When C1 Co1 Er1 (P4$_2$/mmc) (+1.6% uniaxial strain along [100]) is calculated with MACE-MPA-0 (machine-learned potential), the V/N is 14.8 A^3/atom.

As measured, unstrained NaCl (Fm-3m) has a volume of 21.99 Å³/atom (293 K, diffraction). When sodium chloride (R3m) (-3% biaxial strain in the (11-20) plane) is calculated with PET-OMat-S+D3(BJ) (machine-learned potential), the V/N is 28.3 A^3/atom.

When BaCaMg4Sb4 (Cmmm) is calculated with HSE06, the V/N is 29.4 A^3/atom.

We ran r2SCAN on Ag1 Cu1 Ga4 Ni1 Pt1 (Pmm2) and found that its V/N is 14.7 A^3/atom.

We ran r2SCAN on C4 Cr1 Mo2 W1 (Cm) and found that its V/N is 9.9 A^3/atom.

Experiment gives SiS2 (I-42d) a volume of 21.34 Å³/atom (diffraction). We ran r2SCAN on silicon disulfide (Fd$\bar{3}$m) and found that its V/N is 37.6 A^3/atom.

We ran r2SCAN on Sr2Ni4GeP3 (Amm2) and found that its V/N is 16.9 A^3/atom.

When Sb2Te3 (R-3m) is measured, the volume is 31.97 Å³/atom (302 K, diffraction). When Sb2Te3 (P-3m1) is calculated with SCAN+rVV10, the V/N is 33.3 A^3/atom.

Experimentally, HgO (Imm2) has a volume of 16.13 Å³/atom (diffraction). We ran r2SCAN on rock-salt mercuric oxide (started as I4/mmm) and found that its V/N is 14.5 A^3/atom.

Experimentally, Ni2 Sc1 (Fd-3m) at ambient pressure has a volume of 13.72 Å³/atom (diffraction). We ran PBEsol on Ni2 Sc1 (Fd$\bar{3}$m) (at 2.5 GPa) and found that its V/N is 13.0 A^3/atom.

When Sc2In2Se3Te3 (Pm) (at 4 GPa) is calculated with r2SCAN, the V/N is 24.6 A^3/atom.

When Pb3 S2 Se2 Sn1 (Pmm2) is calculated with PBEsol, the V/N is 26.6 A^3/atom.